Calculated properties

Calculations on Cu2Cl3 (#167) with DFT (LDA) yield a net magnetization of 0.15 Bohr magnetons per atom. Calculations on hollandite-type KIr4O8 (#87) (-3% biaxial strain in the (001) plane) with PET-OMAD-S (machine-learned potential) yield a cell volume per atom of 11.4 A^3/atom. In the lab, unstrained KIr4O8 (I4/m) shows a volume of 12.23 Å³/atom (110 K, diffraction). With DFT-PBEsol, we obtain for α-nickel monosulfide (#194) (+2.4% biaxial strain in the (11-20) plane) an ε_⊥ (normal to the (11-20) plane) of -3.057 %. Calculations on Mo3TlTe3 (#176) (-1.5% biaxial strain in the (10-10) plane) with LAK yield a cell volume per atom of 28.3 A^3/atom. Experimentally, unstrained Mo3TlTe3 (P63/m) has a volume of 25.20 Å³/atom (diffraction). Calculations on TiSnS3Te (#156) with PBE+D3(BJ) yield a formation energy of -0.79 eV per atom. With PW91, we obtain for cubic perovskite potassium trifluorozincate (#221) (-1.6% uniaxial strain along [001]) a calculated minimum direct energy gap of 5.262 eV. Calculations on AgCuIn4 (#97) (-2% biaxial strain in the (110) plane) with SevenNet-l3i5 (machine-learned potential) yield a cell volume per atom of 21.7 A^3/atom. Calculations on Si4GeSn3 (#3) with rVV10 yield a formation energy of 0.15 eV per atom.